When unstrained KAg2AsO4 (I-42m) is measured, the volume is 15.42 Å³/atom (293 K, diffraction). Calculations on KAg2AsO4 [I-42m] (+1.5% uniaxial strain along [110]) with DFT (PBE) yield a volume of 16 Å³ per atom.
Experiment gives LaFeO3 (Pnma) a volume of 12.11 Å³/atom (diffraction). Calculations on cubic LaFeO3 [Pm-3m] with LAK (remark: doubtful) yield a volume of 12 Å³ per atom.
With DFT (PBE), we obtain for Ga8SrBa [C2/m, no. 12] (+1% uniaxial strain along [100]) a longest Ba–X distance (X = first-shell neighbor) of 3.598 Å and an average lateral strain of -0.339 %.
With WC, we obtain for AlGaLa2O6 [R-3, no. 148] a computed band gap of 4.2 eV.
Calculations on AlGaAsSb [Pmm2, no. 25] with DFT-LDA (remark: doubtful: the gap is so narrow that the bands may be crossed or inverted) yield a computed band gap of 0.1 eV.
As measured, TiS2 (P-3m1) at ambient pressure has a density of 3.22 g/cm³ (approximate). Calculations on TiS2 (titanium(IV) sulfide) [Fm-3m, no. 225] (at 4 GPa) with DFT (PBEsol) yield a crystal density of 3.717 g/cc, a mean nearest-neighbour distance of 2.533 Å and a shortest distance between titanium and a neighbouring atom of 2.533 Å.
With PBE+rVV10L, we obtain for Sn2Ru3La [P6/mmm, no. 191] a magnetic moment of 0.2 μ_B/atom.
Calculations on In2PAs [P3m1, no. 156] (+1% biaxial strain in the (0001) plane) with DFT (PBEsol) yield a strain energy per atom of 2.048 meV/atom and an average in-plane normal stress (+ tensile, − compressive) of 1.187 GPa.
With vdW-DF-cx, we obtain for Al2BN3 [P3m1] (remark: doubtful) a conduction-band effective mass of 0.67 mₑ.
Calculations on emplectite BiCuS2 (+1.2% biaxial strain in the (001) plane) with DFT (PBE) (remark: doubtful) yield an average in-plane normal stress (+ tensile, − compressive) of 0.638 GPa.
Calculations on Al2GaScN4 [Pm, no. 6] with DFT (PBEsol) yield a unit-cell parameter a of 5.100 Å, a b of 3.222 Å, a c lattice constant of 5.631 Å, a crystal density of 4.032 g/cc, a mean nearest-neighbour distance of 1.915 Å and a conventional unit cell angle β of 90.53 °.
Calculations on InAlO3 [Pm-3m] with revTPSS yield a volume of 10 Å³ per atom.
With DFT (PBEsol), we obtain for calcite-type chromium(III) borate (spins alternating (0001) planes) a crystal density of 4.316 g/cc and a mean nearest-neighbour distance of 1.503 Å.
Calculations on Sn3GeO8 [I-42m] with DFT (PBEsol) yield a computed minimum direct energy gap of 0.584 eV.
Calculations on GeVCSn [P-4m2] (on the lattice of GeSiCSn) with DFT-LDA yield a magnetic moment of 0.0 μ_B/atom.
With DFT (PBEsol), we obtain for an isolated sheet of BiSbSe3 (+1% biaxial strain in its plane) an EA of 5.2 eV.
Calculations on InSb3STe2Se3 [Cm, no. 8] with r2SCAN+D3(BJ) (remark: doubtful: the gap is so narrow that the bands may be inverted) yield a conduction-band effective mass of 0.18 mₑ.
In experiments on unstrained ZrNiSn (half-Heusler, F-43m), the shear modulus is 75.1 GPa (isotropic polycrystal, printed as c44, RUS) and the Young's modulus is 187.7 GPa (polycrystal, hot-pressed, RUS). With DFT (PBEsol), we obtain for ZrNiSn (zirconium nickel tin) [F-43m, no. 216] (on the lattice of ZrPtSn) a VRH shear modulus G of 56.25 GPa, an E_Hill of 133.7 GPa, a second-order elastic constant C11 of 152.9 GPa, a second-order elastic constant C12 of 30.76 GPa and a second-order elastic constant C44 of 53.25 GPa.
With PET-OMat-S (machine-learned potential), we obtain for SbTe4 [P4/mcc, no. 124] (+2.4% biaxial strain in the (001) plane) a strain energy per atom of 7.354 meV/atom and an average in-plane normal stress (+ tensile, − compressive) of 1.170 GPa.
Calculations on PbSi5Ge6 [P3m1, no. 156] (+2% uniaxial strain along [0001]) with SevenNet-l3i5 (machine-learned potential) yield a strain energy per atom of 2.080 meV/atom and an axial stress under uniaxial loading (tensile positive) of 1.414 GPa.
With rigid-ion Morse (force field), we obtain for ZrTiO4 [Cmmm] (+0.5% biaxial strain in the (001) plane) a volume of 12 Å³ per atom.
Calculations on Ni2PdCo [R3m, no. 160] with DFT (PBE) yield a unit-cell parameter a of 2.599 Å, a c lattice constant of 25.00 Å, a crystal density of 9.631 g/cc and a mean nearest-neighbour distance of 2.503 Å.
With r2SCAN meta-GGA, we obtain for Hf2ZrSSe5 [P3m1, no. 156] (+1% uniaxial strain along [0001]) a computed band gap of 0.7 eV.
Calculations on Ga4TeSe2S [P3m1, no. 156] with DFT-LDA yield a computed band gap of 0.4 eV.